Simulation summary

monoclinic Au₂CuSn₄ (C2/m) by DFT (PBEsol) → average volume per atom 22.1 Å³/atom
Ir₂CoNi, (100)-oriented film, approximately 7 Å thick, with Pt on the outermost Co sites by DFT (r2SCAN) → magnetization M 0.52 Bohr magnetons per atom
tetragonal ordered ZrCuGe₀.₅Si₀.₅As (P4̄m2) by DFT (r2SCAN) → DOS near E_F (about ±0.4 eV) 0.181 states/eV per atom
SrAg2Si2 (Fmmm) by MACE-MPA-0 (machine-learned potential) → average volume per atom 20.8 Å³/atom; vs lab value: SrAg2Si2 (I4/mmm): volume 20.11 Å³/atom (diffraction)
tetragonal Zr₅GaSn₂ (I4/mcm), (1 0 1) facet, slab thickness = 12.2 Å by DFT (r2SCAN) → DOS near E_F (about ±0.2 eV) 0.907 states/eV per atom
rhombohedral Ag₃Cu₂ (R3̄m) by hybrid DFT (HSE06) → DOS near E_F (about ±0.2 eV) 0.227 states/eV per atom
orthorhombic CaAu₂ (Imma), neutral interstitial N, Ca-rich environment, 24 atoms per supercell by hybrid DFT (HSE06) (remark: doubtful: it includes the strain energy of another functional's geometry) → E_f 2.01 eV
orthorhombic HfSn₂GeO₈ (Cmmm), (0 1 0) facet, slab thickness = 10.0 Å by hybrid DFT (HSE06) → theoretical direct band gap 3.097 eV